First-principles data

[PBEsol] Pb5SSe2Te2 in R3m, No. 160: volume = 29.7 A^3/atom
[EAM (force field)] CoPtCu in P3m1, No. 156, (0001) biaxial strain, ε = +1.5%: volume = 12.6 A^3/atom
[PET-OMAD-S (machine-learned potential)] Y3In3AlGaN8 in Cm, No. 8, uniaxially strained by +1.2% along [001]: volume = 12.4 A^3/atom
[PET-OMat-S (machine-learned potential)] In2Al2GaSb5 in C2, No. 5: volume = 32.5 A^3/atom
[PBEsol] Ca2ScSbO6 in I4/m, No. 87: volume = 12.3 A^3/atom
[PBE+D3(BJ)] ordered Sb2S1.5Te1.5 in C2/m, No. 12, (001) biaxial strain, ε = +1%: volume = 28.6 A^3/atom
[r2SCAN] IrCu6Al in R-3m, No. 166, (0001) biaxial strain, ε = -2%: volume = 11.9 A^3/atom
[PBEsol] Be3MnAu3Li in R3, No. 146: volume = 12.8 A^3/atom
[r²SCAN+SOC] ordered FeS0.5Se0.5 in P-6m2, No. 187, 2 GPa: volume = 13.1 A^3/atom
[rigid-ion Morse (force field)] zirconium orthosilicate in I41/amd, No. 141, uniaxially strained by +1.5% along [001]: volume = 11.0 A^3/atom; vs observed: unstrained ZrSiO4 (I41/amd): volume = 10.99 Å³/atom (diffraction)
[PET-MAD-S 1.6 (machine-learned potential)] Ti4AlN3 MAX phase, (0001) biaxial strain, ε = +2%: volume = 11.6 A^3/atom; vs observed: unstrained Ti4AlN3 (P63/mmc): volume = 11.33 Å³/atom (diffraction)
[WC] ordered Si1.5Ge0.5C in P3m1, No. 156: volume = 12.9 A^3/atom